Simulation summary

- NbS6Sn2 (R-3), sheet, number of layers: 2: rVV10 (remark: doubtful: the cells may differ in a second way, such as a distortion that only some of them made, so their differences needn't come from the stated change) work function φ 6.1 eV
- SnV3 (P4/mmm), neutral vacancy on the vanadium sublattice (v_V) (site 1 of 2), V-rich environment, 32 atoms per supercell: r²SCAN formation enthalpy 2.3 eV
- As3Sc8SeTe3 (R-3m): PBEsol density of states within about 0.4 eV of the Fermi energy 0.524 states/eV per atom
- Cu4PbPt3 (P-1): r²SCAN cell volume per atom 15 Å3/atom
- Cu2S4Tl2Zr (C2/m): LDA (remark: doubtful: the gap is so narrow that the bands may be inverted) average electron effective mass 0.36 m_0
- In2Pt3 (P63/mmc), strontium substituting for indium (SrIn) (site 1 of 3), 1/16 substitution: HSE06 density of states within about 0.4 eV of the Fermi energy 0.185 states/eV per atom
- ordered In0.6Ga0.4As0.8Sb0.2 (Cm): LDA (remark: doubtful: it includes the strain energy of another functional's geometry) formation enthalpy -0.2 eV per atom
- dicalcium nitride hydride (R-3m): HSE06 calculated band gap 3.0 eV
- Ir8Rh (I4/mmm), (100) surface, 16.2 Å film: SevenNet-0 (machine-learned potential) surface energy σ 2.9 J/m²
- AsCu4LaP2 (P4/nmm): r2SCAN+D3(BJ)-ATM density of states within about 0.4 eV of the Fermi energy 0.168 states/eV per atom
- ordered Rb0.5K0.5MgH3 (P4/mmm), neutral vacancy on the hydrogen sublattice (VH) (site 2 of 3), 40 atoms per supercell: HSE06 calculated largest energy gap near the Fermi level 2.164 eV, calculated gap between the highest occupied and lowest unoccupied levels 0.993 eV, net spin magnetic moment per cell 1 μB, maximum site-projected spin moment 0.035 μB
- BaCl2O8 (Fddd), neutral hydrogen interstitial (H_i), 44 atoms per supercell: mBJ calculated largest energy gap near the Fermi level 3.742 eV, calculated gap between the highest occupied and lowest unoccupied levels 3.144 eV
- TiV5 (100) surface (Cmmm), 10.8 Å thick layer: optB88-vdW work function φ 4.3 eV
- Ba5Sr4 (I4/mmm), neutral hydrogen interstitial (H_i), 27 atoms per supercell: r2SCAN+SOC density of states within about 0.4 eV of the Fermi energy 1.363 states/eV per atom
- KRhTe2 (R3m): SevenNet-l3i5 (machine-learned potential) formation enthalpy -0.6 eV per atom
- MgPbSSe (P-6m2): PBEsol calculated band gap 0.7 eV
- arsenopyrite-type RhP2 (P21/c), Fe substituting for Rh, 1 in 12: r²SCAN lattice constant a 5.732 Å, cell length b 5.792 Å, lattice parameter c 5.832 Å, average bond length at the dopant site (6 nearest neighbors) 2.265 Å, relative variation of the volume per atom -1.157 %
- SSb2Te2 (Pm): MACE-MPA-0+D3(BJ) (machine-learned potential) min. optical phonon freq. at Γ (imag. as negative) 48.10 cm^-1
- ordered In0.875Ga0.125Te (C2), neutral vacancy on the tellurium sublattice (VTe) (site 4 of 4), 32 atoms per supercell: LDA calculated gap between the highest occupied and lowest unoccupied levels 0.000 eV
- FePt2, (10-10) film, about 13 Å thick, with ruthenium in place of the outermost iron: SOGGA density of states within about 0.2 eV of the Fermi energy 1.053 states/eV per atom, near-EF spin polarization -2.79 %, maximum site-projected spin moment 3.041 μB
- HfMgSn2 (10-10) surface (R-3m), 3.8 Å thick layer: r²SCAN work function φ 4.2 eV
- theta-Al2Cu (I4/mcm), Mn substituting for Cu, 6.25% Mn: r²SCAN lattice constant a 6.026 Å, lattice parameter c 4.780 Å, average bond length at the dopant site (10 nearest neighbors) 2.540 Å, relative variation of the volume per atom 0.479 %
- half-Heusler MnPtSn (F-43m): HSE06 cell volume per atom 20 Å3/atom; vs measured: volume = 20.47 Å³/atom (diffraction)
- BiBr6InRb2 (R3), barium substituting for rubidium (BaRb) (site 1 of 2), 1/6 substitution: MVS calculated largest energy gap near the Fermi level 1.255 eV, calculated gap between the highest occupied and lowest unoccupied levels 0.000 eV
- PtSnS (Pca21): MS0 (remark: doubtful: it includes the strain energy of another functional's geometry) formation enthalpy -0.6 eV per atom
- Ni2SnSb, (010) film, about 10 Å thick (on the ordered crystal's own axes), with Ge for the outermost Sn: PBEsol mean nearest-neighbour distance 2.475 Å, thickness between the outermost atoms 8.798 Å, first-neighbor distance from a substitutional site to the film's host atoms 2.378 Å
- BiLa2SbSc2 (100) surface (I4mm), 9.0 Å thick layer: r²SCAN work function φ 3.3 eV
- IrRhCoCu (P3m1), Ni substituting for Co, 1 in 9: BEEF-vdW density of states within about 0.4 eV of the Fermi energy 0.983 states/eV per atom, near-EF spin polarization -4.01 %, net spin magnetic moment per cell 26.36 μB, maximum site-projected spin moment 1.895 μB
- IrB3 (P-6m2), (11-20) surface, 7.3 Å film: r²SCAN surface energy σ 2.0 J/m²
- hexagonal perovskite cesium trichlorovanadate(II), (11-20) slab, 14.4 Å thick layer: mBEEF (remark: not the ground state; doubtful: it includes the strain energy of another functional's geometry) surface energy σ 0.2 J/m²
- BiInS3 (001) surface (Pnma), 6.5 Å thick layer: PBEsol electron affinity χ 4.2 eV
- ordered BaAgAs0.5Sb0.5 (Amm2): MACE-MPA-0 (machine-learned potential) cell volume per atom 30 Å3/atom